compound, symmetry, case, method, remark, result, expt.
monoclinic InScAlN3, #12, -, DFT-LDA, -, computed band gap 1.83 eV, -
monoclinic In2GaAsP2, #8, -, DFT (PBEsol), -, formation energy -0.01 eV/atom, -
cubic SrAg2In, #216, -, r2SCAN meta-GGA, doubtful, mean Fermi velocity 6.376 10⁵ m/s, -
tetragonal Sn3Ge2C, #119, +1% strain applied along the [001] axis, DFT-LDA, -, volume 23.6 Å³/atom, -
monoclinic K2CdThTe3S, #6, -, PET-MAD-S 1.6+D3(BJ) (machine-learned potential), -, formation energy -1.34 eV/atom, -
CsBe4P3, P4/mmm, -, DFT (PBEsol), without LO-TO splitting, highest zone-center phonon frequency 610 cm-1, -
orthorhombic WAlO4, #65, -4.5% strain applied along the [001] axis, PET-OMat-S (machine-learned potential), doubtful: it relaxed to a cell whose proportions differ from the given one's by over 8%, lowest optical phonon at the zone centre (negative if imaginary) 197.1 cm⁻¹, -
monoclinic strontium peroxide, #15, 10 GPa, DFT (PBEsol), -, lowest optical phonon at the zone centre (negative if imaginary) 85.86 cm⁻¹, -
orthorhombic Mg3Mo2WRh6, #65, -, DFT (PBEsol), -, bulk modulus 177 GPa, -
monoclinic Sr2ZnCd3Al2Si2, #5, -, r2SCAN meta-GGA, -, lowest optical phonon at the zone centre (negative if imaginary) 71.91 cm⁻¹, -
Sc2InGaN4, Amm2, -1.2% uniaxial strain along [100], DFT (PBEsol), -, volume 13.7 Å³/atom, -
O3-sodium cobalt oxide, -, under biaxial strain of -1% in the (0001) plane, DFT-LDA, -, computed band gap 0.87 eV, -
Ti4GaSnN2, P-6m2, -, DFT (PBEsol), -, volume 13.3 Å³/atom, -
CaMnSi2O6, R-3, -3% uniaxial strain along [11-20], r2SCAN meta-GGA, -, computed band gap 1.63 eV, -
hexagonal Zr4AlB7, #187, -, DFT (PBEsol), -, volume 11.0 Å³/atom, -
rhombohedral In2Al5As4Bi3, #160, -, HSE12, -, computed band gap 0.00 eV, -
orthorhombic Y2Na2S2TeSe, #38, -, r2SCAN meta-GGA, -, static dielectric constant 18.7, -
monoclinic Hf6TaNbAl4, #12, -, DFT (PBEsol), -, bulk modulus 131 GPa, -
tetragonal TiRu2Al3, #123, -, PET-OMat-S (machine-learned potential), -, lowest optical phonon at the zone centre (negative if imaginary) 111.7 cm⁻¹, -
tetragonal K2RuO2Cl4, #139, -, DFT (PBEsol), -, volume 23.2 Å³/atom, -
monoclinic In3Ga3Sb2As4, #8, -, PET-MAD-S 1.6 (machine-learned potential), -, transverse speed of sound in a polycrystal 2.281 km/s; elastic Debye temperature 250.4 K, -
orthorhombic Ti4PdAg, #65, -, r2SCAN meta-GGA, without LO-TO splitting, highest zone-center phonon frequency 308 cm-1, -
rhombohedral Ba2OsBiO6, #148, -, DFT (PBEsol), not the ground state; without LO-TO splitting, highest zone-center phonon frequency 716 cm-1, -
trigonal Be3Mn3Se4Te2, #156, -, HSE06 hybrid DFT, not the ground state, largest spin moment on one atom 4.550 μB, -
rhombohedral Hf2PSe2, #166, -, rVV10, -, density of states within about 0.2 eV of the Fermi level 0.309 states/eV per atom; shear modulus (Hill average) 30.54 GPa; Young's modulus (Hill average) 76.41 GPa; elastic constant C11 143.7 GPa; elastic constant C12 36.51 GPa; elastic constant C13 20.04 GPa, -
tetragonal KCd2InSe4, #121, -, r2SCAN meta-GGA, -, density 4.679 g/cm³; mean distance to the nearest neighbour 2.678 Å; lattice constant a 6.900 Å; lattice constant c 10.36 Å; mean distance from the Cd site to its 2 nearest neighbours 2.702 Å, -
monoclinic In5P3AsSb, #8, -, PET-MAD-S 1.6 (machine-learned potential), -, bulk modulus 58 GPa, -
rhombohedral S, R-3, at 0.5 GPa, rVV10, -, volume 22.5 Å³/atom, S (R-3) at ambient pressure: volume = 24.10 Å³/atom (diffraction)
zinc-blende indium phosphide, -, -, r2SCAN meta-GGA, -, volume 25.8 Å³/atom, volume = 25.03 Å³/atom (diffraction)
rhombohedral RbCrF6, #148, under biaxial strain of -3.6% in the (0001) plane, DFT (PBEsol), -, volume 14.6 Å³/atom, -
MgNiCu, Imma, -, PET-OMat-S (machine-learned potential), -, lowest optical phonon at the zone centre (negative if imaginary) 103.1 cm⁻¹, -
α-boron, -, under biaxial strain of -1.2% in the (0001) plane, DFT (PBEsol), -, "energy relative to the unstrained cell 3.834 meV/atom; mean in-plane stress, positive in tension -7.349 GPa", -